{"formula": "ordered BeGeAs0.5P1.5(1 0 0)", "sg": "C2, #5", "xc": "r2SCAN+rVV10", "surface energy [J/m2]": 1.32}
{"formula": "CdBa7As16S32", "sg": "P1, #1", "xc": "HSEsol", "density [g/cm³]": 3.77, "energy above competing phases [meV/atom]": 66}
{"formula": "defect chalcopyrite CdGa2Te4", "sg": "I-4", "xc": "HSE06+D3", "theoretical least direct gap [eV]": 2.14, "theoretical band gap with spin-orbit coupling [eV]": 1.53, "density [g/cm³]": 5.93, "energy above competing phases [meV/atom]": -15, "lab value": "density = 5.77 g/cm³ (defect chalcopyrite)"}
{"formula": "CrNbSi(11-21)", "sg": "P-62m, #189", "xc": "r2SCAN meta-GGA", "surface energy [J/m2]": 2.19}
{"formula": "inverse spinel dizinc stannate", "sg": "Imma, #74", "xc": "r2SCAN+rVV10, averaged at 300 K", "mean hole mass [mₑ]": 2.22}
{"formula": "ZnC4N2H14Br4", "sg": "P21/c", "xc": "HSE06 hybrid DFT", "theoretical least direct gap [eV]": 4.24, "theoretical band gap with spin-orbit coupling [eV]": 4.10}
{"formula": "SmKGeSe4", "sg": "P21, #4", "xc": "r2SCAN+rVV10", "bulk modulus [GPa]": 26}
{"formula": "La4Zn2O", "sg": "I4/mmm", "xc": "r2SCAN meta-GGA", "volume [Å³/atom]": 27.0}
{"formula": "Ag16Cu8NiO32P7", "sg": "P1, #1", "xc": "r2SCAN meta-GGA", "density [g/cm³]": 6.16, "cohesive energy [eV/atom]": 4.22}
{"formula": "V4AlC3 MAX phase", "sg": "P63/mmc", "case": "dilute Sb solute", "xc": "r2SCAN meta-GGA", "heat of solution of Sb on C's site [eV]": 7.62, "heat of solution of Sb on C's site at saturation [eV]": 7.96, "change of volume by one atom of Sb on C's site [Å³]": 19.7}
{"formula": "DyPaO4", "sg": "I41/amd", "xc": "r2SCAN meta-GGA", "hole self-trapping energy [eV]": 0.051, "depth of the self-trapped hole's level [eV]": 0.90}
{"formula": "rhombohedral BaCeO3", "sg": "R-3c", "xc": "r2SCAN+rVV10", "density [g/cm³]": 6.36, "energy above competing phases [meV/atom]": -33, "cohesive energy [eV/atom]": 6.50, "lab value": "BaCeO3 (tetragonal): density = 6.363 g/cm³"}
{"formula": "P4S4 (tetraphosphorus tetrasulfide)", "sg": "P21/c, #14", "xc": "HSE06 hybrid DFT", "theoretical least direct gap [eV]": 2.85}
{"formula": "Ag4Sb2O5(1 0 1)", "sg": "Pnna, #52", "xc": "r2SCAN meta-GGA", "ionization energy [eV]": 5.54}
{"formula": "Hf4SiC2", "sg": "Cmcm, #63", "case": "dilute Cu dopant", "xc": "r2SCAN meta-GGA", "heat of solution of Cu [eV]": -0.05, "heat of solution of Cu at saturation [eV]": 0.08, "change of volume by one atom of Cu [Å³]": -0.2, "excess of the heat at saturation over that from the element [eV]": 0.13}
{"formula": "β-zinc pyrovanadate", "case": "silicon substituting for vanadium (Si_V)", "xc": "r2SCAN, against HSE06's band edges", "defect's donor level, below the conduction-band bottom [eV]": 2.89, "defect's deepest level, from the nearer band edge [eV]": 0.73, "defect's acceptor level, above the valence-band top [eV]": 0.73, "defect's classical barrier to capture [eV]": 0.67, "peak energy of the acceptor's emission [eV]": 1.74}
{"formula": "AlNaCs2P2", "sg": "Ibam, #72", "xc": "HSE06 hybrid DFT", "theoretical band gap [eV]": 2.26}
{"formula": "IrMgO4(1 1 0)", "sg": "P2/c, #13", "xc": "r2SCAN meta-GGA", "remark": "on (110), nearest to O", "barrier to splitting gaseous H2 in r2SCAN [eV]": 0.516, "barrier to splitting adsorbed H2 in r2SCAN [eV]": 0.72}
{"formula": "L21 CuNi2Sb", "xc": "r2SCAN meta-GGA", "volume [Å³/atom]": 13.0}
{"formula": "Ho2BaTe4", "sg": "Pnma, #62", "xc": "r2SCAN+rVV10", "volume [Å³/atom]": 35.0, "lab value": "volume = 34.70 Å³/atom (diffraction)"}
{"formula": "W2O5 (ditungsten pentoxide)", "sg": "P2/m, #10", "xc": "r2SCAN+U+rVV10", "net moment [μB/atom]": 0.00}
{"formula": "Li3As (trilithium arsenide)", "sg": "P63/mmc, #194", "xc": "r2SCAN meta-GGA", "remark": "no self-trapped carrier was found", "hole self-trapping energy [eV]": 0.00}
{"formula": "PtTe", "sg": "R-3m, #166", "xc": "r2SCAN+rVV10", "net moment [μB/atom]": 0.00}
{"formula": "AlAuZr", "sg": "P63mc, #186", "xc": "r2SCAN meta-GGA", "bulk modulus [GPa]": 126}